Simulation summary

cubic Laves phase TiCo$_2$, +2% biaxial strain parallel to (110) | HSE12 | average volume per atom 11.8 Å³/atom; vs experimental value: unstrained TiCo2 (Fd-3m): volume = 12.55 Å³/atom (diffraction)
Ir$_2$CuZn (P4mm), +1.5% strain along the [100] axis, no transverse cell relaxation | HSE06 (remark: without LO-TO splitting) | highest-frequency Γ mode without LO–TO splitting 215 1/cm
CdHe$_2$HfF$_6$ (Fm-3m) | r2SCAN | calculated smallest valence-to-conduction band gap at the same k-point 7.519 eV
BaRh$_2$Mg$_3$ (P6/mmm) | r2SCAN | average volume per atom 22.1 Å³/atom
ordered Cd$_{0.25}$Hg$_{0.25}$Zn$_{0.5}$Se (Cm) | Stillinger-Weber (force field) | Hill shear modulus 25.95 GPa | E$_{VRH}$ 67.91 GPa | frequency of the highest optical mode at Γ in the computed cell 315.0 1/cm | Voigt-Reuss-Hill Poisson ratio ν$_{VRH}$ 0.308 | aggregate compressional wave velocity V$_P$ 3.870 km/s | shear sound speed (polycrystalline) 2.037 km/s
MgLa$_2$O$_4$ (Imma), constrained to the MgY$_2$O$_4$ lattice | r2SCAN | calculated smallest valence-to-conduction band gap at the same k-point 2.692 eV
ordered HgSe$_{0.75}$Te$_{0.25}$ (Cm) | Stillinger-Weber (force field) | average volume per atom 29.5 Å³/atom
Rb3NbSeTe3 (R3m) | r2SCAN | calculated smallest valence-to-conduction band gap at the same k-point 1.484 eV
ZrSeTe (C2/m), +1.6% strain applied along the [100] axis | rVV10 | lowest optical phonon frequency at Γ (imaginary shown as negative) 61.77 1/cm
MgLa$_2$SiO$_6$ (I4/m), +2.4% biaxial strain parallel to (001) | PBEsol | strain energy 12.83 meV per atom | avg. in-plane stress (+ = tension) 7.466 GPa
ordered Ba$_3$In$_{0.5}$Ga$_{0.5}$O$_5$ (I-42m), +3% biaxial strain parallel to (001) | HSE06 | calculated band gap 0.00 eV
ordered Cs$_{0.5}$Rb$_{0.5}$K$_2$TeH (I4/mmm), -4.5% strain applied along the [110] axis | M08-SO | calculated smallest valence-to-conduction band gap at the same k-point 4.605 eV